PBE+D3(BJ) gives In substituting for Mo (next to 5 S and 1 Se) in W2Mo2S5Se3 (space group Cm) (1 in 4) (remark: doubtful) a net spin moment of the cell of 0.080 μB and a largest spin moment on one atom of 0.024 μB.

As measured, CdTe (phase not stated) has an ionisation energy of 5.78 eV (p-type, quoted as hole affinity). HSE06@PBE gives a (10-10)-oriented surface of cinnabar cadmium telluride (space group P3121, no. 152) (17.0 Å thick) an ionization energy of 5.17 eV.

When ZnSnAs2 (I-42d) is measured, the formation enthalpy is -58.6 kJ/mol. MACE-MPA-0+D3(BJ) (machine-learned potential) predicts that chalcopyrite zinc tin arsenide has a formation energy of -0.15 eV per atom.

DFT-PBEsol predicts that O8Si3Ti (space group Immm, no. 71) has a formation energy of -2.82 eV per atom.

DFT-PBE gives cubic BiRb3 (space group Fm-3m, no. 225) a volume of 47.8 Å³ per atom.

rSCAN predicts that the (11-20) surface of Al2NP (space group P3m1) (8.6 Å film) has an ionization energy of 5.28 eV.

DFT-PBEsol predicts that GeSiSn2 (space group P3m1, no. 156) has a formation energy of 0.12 eV per atom.

DFT-r2SCAN predicts that Al-site Mn in AlS2Tl (space group P63/mmc, no. 194) (1-in-8 replacement) has a calculated gap between filled and empty levels of 0.000 eV.

In the lab, B4V3 (Immm) shows a volume of 8.52 Å³/atom (diffraction). DFT-PBEsol gives B4V3 (space group Immm, no. 71) a volume of 8.4 Å³ per atom.

HSEsol predicts that a free-standing 2D crystal of Sb2SeTe2 (space group R3m, no. 160) (number of layers: 3) (remark: doubtful) has an electron affinity of 4.16 eV.

MACE-MPA-0 (machine-learned potential) predicts that CoNi3Pd2 (space group Amm2, no. 38) has a shear modulus (Hill average) of 83.97 GPa, a Young's modulus (Hill average) of 219.3 GPa, a Poisson's ratio (Hill average) of 0.306, a longitudinal speed of sound in a polycrystal of 5.521 km/s, a transverse speed of sound in a polycrystal of 2.918 km/s and an elastic Debye temperature of 417.7 K.

DFT-HSE06 gives a free-standing 2D crystal of CrPSe4 (space group C2/m, no. 12) (number of layers: 1) a magnetic moment of 0.50 μB per atom.

GFN1-xTB (tight binding) gives CGeSi2 (space group Cm, no. 8) a density of states within about 0.4 eV of the Fermi level of 0.059 states/eV per atom.

DFT-PBE predicts that Sn-site Bi in O8SiSn3 (space group R-3, no. 148) (1-in-6 replacement) (remark: doubtful: the moment doesn't fit the electron count, so bands are partly filled on this k-mesh) has a net spin moment of the cell of 0.873 μB and a largest spin moment on one atom of 0.163 μB.

In experiments on ZnTe (F-43m), the volume is 28.22 Å³/atom (diffraction). MACE-MPA-0 (machine-learned potential) gives zinc telluride a volume of 29.9 Å³ per atom.

DFT-PBEsol gives C-site O in C2CrSc (space group P63/mmc, no. 194) (1-in-16 replacement) a lattice constant a of 3.186 Å, a lattice constant c of 9.114 Å, a mean distance from the doped site to its nearest neighbour of 2.064 Å and a change in volume per atom of -0.391 %.

PW91 gives AlBAs2 (space group P-4m2) (remark: doubtful: it includes the strain energy of another functional's geometry) an energy of mixing from BAs and AlAs in the F-43m structure of 217.0 meV/atom.

When InTe (I4/mcm) is measured, the formation enthalpy is -71.2 kJ/mol (298.15 K, direct synthesis in a calorimetric bomb). PBE+D3(BJ) gives indium monotelluride (space group R3m, no. 160) a formation energy of -0.27 eV per atom.

DFT (LDA) predicts that the (101) surface of Mg4SiGe (space group P4/mmm) (3.6 Å film) has a mean distance to the nearest neighbour of 2.673 Å, a distance between the film's outermost nuclei of 1.540 Å and a shortest distance between two atoms of 2.671 Å.

DFT-PBEsol predicts that a (0 0 1)-oriented surface of C54 titanium digermanide (4.4 Å thick) has a density of states within about 0.2 eV of the Fermi level of 0.755 states/eV per atom.

PBE+D3(BJ) predicts that a free-standing 2D crystal of BiI2S2Sb (space group Pmc21, no. 26) (number of layers: 1) has an electron affinity of 4.45 eV.

revPBE+D3(BJ) gives a free-standing 2D crystal of antimony telluride (space group R-3m, no. 166) (number of layers: 3) (remark: doubtful: the gap is so narrow that the bands may be inverted) a hole mass (harmonic mean over directions) of 0.214 m_e.

DFT-PBE predicts that EuNi2As2 (space group I4/mmm) (remark: doubtful) has a density of states within about 0.4 eV of the Fermi level of 1.074 states/eV per atom and a spin polarisation near the Fermi level of 52.70 %.

DFT-PBEsol predicts that the (010) surface of Nb2AsP (space group Imm2) (3.4 Å film) has an electron affinity of 4.86 eV.